First-principles data

With DFT-LDA, we obtain for a sheet of ordered Sn0.5Ge0.5S (space group Pmc21) (2 ML) a mean electron mass of 0.57 m_e.

Measurements on Al (Fm-3m) find a volume of 16.60 Å³/atom (diffraction). Calculations on hcp aluminum (space group P63/mmc) with EAM (force field) yield a volume of 17.1 Å³/atom.

With DFT-LDA, we obtain for CaMgSiCO6 (space group R3) an energy of formation of -2.60 eV/atom.

With optB88-vdW, we obtain for a sheet of niobium dioxide (remark: doubtful) a density of states within about 0.4 eV of the Fermi level of 0.593 states/eV per atom.

Calculations on Ge incorporated on the N sublattice (GeN) in w-aluminum nitride (biaxial ε∥ = +2.4% on (0001), doping level 1/24) with DFT (PBE) yield a net spin moment of the cell of 1 μB and a largest spin moment on one atom of 0.279 μB.

Calculations on the ilmenite cadmium titanium oxide(10-11) surface (space group R-3) (4.3 Å thin film) with DFT (PBEsol) yield a surface energy of 1.01 J/m2.

Calculations on the (110) surface of tetrataenite (NiFe) (5.3 Å thin film) with vdW-DF2 yield a density of states within about 0.2 eV of the Fermi level of 0.981 states/eV per atom, a spin polarisation near the Fermi level of -69.87 % and a largest spin moment on one atom of 2.998 μB.

With DFT (PBE), we obtain for InGaScAlO6 (space group R3) a volume of 11.0 Å³/atom.

Calculations on the ScIn2Cu3O6(010) surface (space group C2/m) (14.8 Å thin film) with MACE-MPA-0 (machine-learned potential) yield a surface energy of 0.86 J/m2.

With DFT-LDA, we obtain for Sc substituting for Al (site 2 of 2) in InGa3Al2N6 (space group Pm) (1 in 4) (remark: doubtful: it includes the strain energy of another functional's geometry) a substitution energy of -0.12 eV.

With PW91, we obtain for HfTi2Nb3C3N3 (space group Cm) a theoretical band gap of 0.00 eV.

Calculations on a neutral Hf-on-In antisite (HfIn) in hafnium indium carbide MAX phase (32-atom supercell, referenced to the pure elements) with PET-MAD-S 1.6 (machine-learned potential) yield a defect formation energy of 1.45 eV.

With GFN1-xTB (tight binding), we obtain for B4PN3 (space group Pm-3m) a volume of 7.0 Å³/atom.

With r2SCAN meta-GGA, we obtain for Co3NiH4 (space group Pm-3m) a theoretical band gap of 0.00 eV.

Calculations on the TaVN2(100) surface (space group Imm2) (7.1 Å thin film) with DFT (PBE) yield a work function of 3.85 eV.

With DFT (PBEsol), we obtain for a neutral Cu vacancy in PtNiCuAl2 (space group P3m1) (30-atom cell) a density of states within about 0.4 eV of the Fermi level of 0.460 states/eV per atom.